First-principles data

Calculations on ordered Cs0.25Na0.75F (No. 221) with PBEsol yield a formation energy from the elements of -2.47 eV atom⁻¹.
With MACE-MPA-0 (machine-learned potential), we obtain for TaRuBa2O6 (No. 225) a formation energy from the elements of -2.60 eV atom⁻¹.
With SevenNet-0 (machine-learned potential), we obtain for PdAuInGe (No. 156) (remark: doubtful: it relaxed to a cell whose proportions differ from the given one's by over 8%) a formation energy from the elements of -0.27 eV atom⁻¹.
Calculations on NiAg (I41/amd) with PBE (remark: doubtful: it includes the strain energy of another functional's geometry) yield a formation energy from the elements of 0.28 eV atom⁻¹.
With PBEsol, we obtain for NbVCO (No. 156) a formation energy from the elements of -1.20 eV atom⁻¹.
Calculations on Ru3NbTi2 (No. 123) with vdW-DF-cx (remark: doubtful: it includes the strain energy of another functional's geometry) yield a formation energy from the elements of -0.60 eV atom⁻¹.
Calculations on AgCuAl2 (Pmm2) with MACE-MPA-0 (machine-learned potential) yield a formation energy from the elements of -0.06 eV atom⁻¹.
With PBEsol, we obtain for Ni3Pb2S2 (R-3m) a formation energy from the elements of -0.38 eV atom⁻¹.
Calculations on Zr2HfN3 (No. 164) with PBEsol yield a formation energy from the elements of -1.92 eV atom⁻¹.
Calculations on Ga2PAs (R-3m) with LDA (remark: doubtful: it includes the strain energy of another functional's geometry) yield a formation energy from the elements of -0.07 eV atom⁻¹.
Calculations on PdSr2O3 (No. 71) with PBE (remark: doubtful: it includes the strain energy of another functional's geometry) yield a formation energy from the elements of -2.04 eV atom⁻¹.
Calculations on Al2CuNi (No. 123) with BLYP yield a formation energy from the elements of -0.42 eV atom⁻¹.
Measurements on ScS (Fm-3m) find a formation enthalpy of -413 kJ/mol (NaCl type, 298 K). With PBEsol, we obtain for rock salt ScS (No. 225) a formation energy from the elements of -2.02 eV atom⁻¹.
Calculations on Ag2YB2C (No. 139) with PBEsol yield a formation energy from the elements of -0.11 eV atom⁻¹.
Calculations on ScGa2AlN4 (Cmmm) with LDA (remark: doubtful: it includes the strain energy of another functional's geometry) yield a formation energy from the elements of -1.15 eV atom⁻¹.
Calculations on ordered Sc0.5In0.5N (No. 160) with PBEsol yield a formation energy from the elements of -0.87 eV atom⁻¹.
Calculations on Li4HI3 (No. 221) with PET-OMAD-S (machine-learned potential) yield a formation energy from the elements of -0.95 eV atom⁻¹.
Calculations on In2BP2As (I-4m2) with LAK (remark: doubtful: it includes the strain energy of another functional's geometry) yield a formation energy from the elements of 0.00 eV atom⁻¹.
With PBEsol, we obtain for HfZrTiN3 (I4mm) a formation energy from the elements of -1.87 eV atom⁻¹.
With PET-OMAD-S (machine-learned potential), we obtain for TaZr3C4 (No. 221) a formation energy from the elements of -0.91 eV atom⁻¹.
With PBEsol, we obtain for Sr2PI (No. 166) a formation energy from the elements of -1.52 eV atom⁻¹.
Calculations on WTaC (No. 156) with PBE yield a formation energy from the elements of -0.37 eV atom⁻¹.
With PET-MAD-S 1.6 (machine-learned potential), we obtain for GaB2P3 (No. 119) a formation energy from the elements of -0.33 eV atom⁻¹.
Calculations on VZr2N3 (P-3m1) with PET-OMat-S (machine-learned potential) yield a formation energy from the elements of -1.50 eV atom⁻¹.
Calculations on Li4H3Cl (No. 221) with PBE+D3(BJ) (remark: doubtful: it includes the strain energy of another functional's geometry) yield a formation energy from the elements of -0.73 eV atom⁻¹.
With r2SCAN+rVV10, we obtain for Ru3Nb2Ti (No. 123) (remark: doubtful: it includes the strain energy of another functional's geometry) a formation energy from the elements of -0.44 eV atom⁻¹.
Experimentally, PbS (Fm-3m) has a formation enthalpy of -98 kJ/mol (give or take 0.023, at 298 K, by oxide melt solution calorimetry). Calculations on galena (PbS) (No. 225) (Pmmn before relaxation) with LDA yield a formation energy from the elements of -0.64 eV atom⁻¹.
With r2SCAN, we obtain for AlNbTiC (No. 187) a formation energy from the elements of -0.76 eV atom⁻¹.
With PET-OMat-S (machine-learned potential), we obtain for Al2PtRh (No. 123) a formation energy from the elements of -1.00 eV atom⁻¹.
With r2SCAN, we obtain for Nb2AlC MAX phase (P63/mmc) a formation energy from the elements of -0.63 eV atom⁻¹.
Calculations on W2Ge3 (No. 139) with LAK (remark: doubtful: it includes the strain energy of another functional's geometry) yield a formation energy from the elements of 0.42 eV atom⁻¹.
Calculations on GaIn2As2Sb (No. 119) with PBEsol yield a formation energy from the elements of -0.15 eV atom⁻¹.